First-principles data

According to PBEsol, Hg3BeS4 [P-43m] has a cell volume per atom of 22 Å³ per atom.
At the PBEsol level, rocksalt ScAs (+1.2% biaxial strain in the (001) plane) shows a cell volume per atom of 20 Å³ per atom. Measurements on unstrained ScAs (Fm-3m) find a volume of 20.39 Å³/atom (diffraction).
At the optB88-vdW level, B32 InNa shows a cell volume per atom of 26 Å³ per atom. Experimentally, it has a volume of 24.63 Å³/atom (diffraction).
At the PBEsol level, half-Heusler SnNiHf (+2.4% biaxial strain in the (001) plane) shows a cell volume per atom of 19 Å³ per atom. In the lab, unstrained SnNiHf (F-43m) shows a volume of 18.76 Å³/atom (diffraction).
According to PBEsol, Pd2CaAs2 [I4/mmm] has a cell volume per atom of 19 Å³ per atom.
At the r2SCAN level, Al5WNbTi [P4/mmm] shows a cell volume per atom of 16 Å³ per atom.
According to PBEsol, HgCs2O2 [I4/mmm] has a cell volume per atom of 27 Å³ per atom. Experimentally, it has a volume of 27.46 Å³/atom (diffraction).
According to r2SCAN, wurtzite AlN (+1% biaxial strain in the (0001) plane) has a cell volume per atom of 11 Å³ per atom. Experiment gives unstrained AlN (P63mc) a volume of 10.43 Å³/atom (diffraction).
According to PBE, hexagonal TiB2 (at 7.5 GPa) has a cell volume per atom of 8 Å³ per atom. In experiments on TiB2 (P6/mmm) at ambient pressure, the volume is 8.59 Å³/atom (diffraction).
According to PET-OMAD-S (machine-learned potential), TaSi3C4 [P3m1] has a cell volume per atom of 11 Å³ per atom.
According to MACE-MPA-0 (machine-learned potential), B2 YMg [Pm-3m] has a cell volume per atom of 28 Å³ per atom. In experiments on YMg (Pm-3m), the volume is 27.20 Å³/atom (diffraction).
At the PBE+D3 level, Al3P2Sb [I-4m2] (+0.8% biaxial strain in the (001) plane) shows a cell volume per atom of 24 Å³ per atom.
According to MACE-MPA-0 (machine-learned potential), Sc2GaN3 [Immm] has a cell volume per atom of 11 Å³ per atom.
According to EAM (force field), D022 Al3Ti (remark: doubtful: it relaxed to a cell whose proportions differ from the given one's by over 8%) has a cell volume per atom of 17 Å³ per atom.
At the r2SCAN level, TaVN [P4/nmm] shows a cell volume per atom of 12 Å³ per atom.
At the PBEsol level, Pd3Ir [Pm-3m] shows a cell volume per atom of 14 Å³ per atom.
According to PBE, L12 TiZn3 [Pm-3m] has a cell volume per atom of 15 Å³ per atom. As measured, it has a volume of 15.20 Å³/atom (diffraction).
At the PBEsol level, Li2NaP [Fm-3m] shows a cell volume per atom of 15 Å³ per atom.
At the r2SCAN level, B1 ZrN (+1.5% uniaxial strain along [110]) shows a cell volume per atom of 12 Å³ per atom. As measured, unstrained ZrN (Fm-3m) has a volume of 11.99 Å³/atom (diffraction).
At the r2SCAN level, nitratine (NaNO3) shows a cell volume per atom of 12 Å³ per atom. Experimentally, it has a volume of 12.69 Å³/atom (diffraction).
According to PBEsol, HfSiC2 [P-4m2] has a cell volume per atom of 13 Å³ per atom.
According to r2SCAN, VCl2 [Fm-3m] has a cell volume per atom of 20 Å³ per atom.
At the rSCAN level, B2PN [P-4m2] shows a cell volume per atom of 9 Å³ per atom.
According to LDA, Sb2AlP3 [I-4m2] has a cell volume per atom of 24 Å³ per atom.
At the PBEsol level, pyrite FeS2 [Pa-3] shows a cell volume per atom of 13 Å³ per atom. When it is measured, the volume is 13.25 Å³/atom (diffraction).
At the r2SCAN level, V [Im-3m] (+0.5% biaxial strain in the (001) plane) shows a cell volume per atom of 13 Å³ per atom. Experiment gives unstrained V (Im-3m) a volume of 13.83 Å³/atom (298 K, diffraction).
At the PW91 level, alpha-Ti [P6_3/mmc] shows a cell volume per atom of 17 Å³ per atom. In the lab, Ti (P63/mmc) shows a volume of 17.64 Å³/atom (diffraction).
At the r2SCAN level, Pt2Mo5Nb [P-4m2] shows a cell volume per atom of 16 Å³ per atom.
According to LDA, Al3PAs2 [I-4m2] has a cell volume per atom of 21 Å³ per atom.
According to PBEsol, ordered Mg0.5Zn0.5Te [R3m] has a cell volume per atom of 31 Å³ per atom.
According to PBEsol, ZnTe [F-43m] has a cell volume per atom of 28 Å³ per atom. Experimentally, ZnTe (F-43m) has a volume of 28.22 Å³/atom (diffraction).
According to MS2, Al6La [Pm-3m] has a cell volume per atom of 31 Å³ per atom.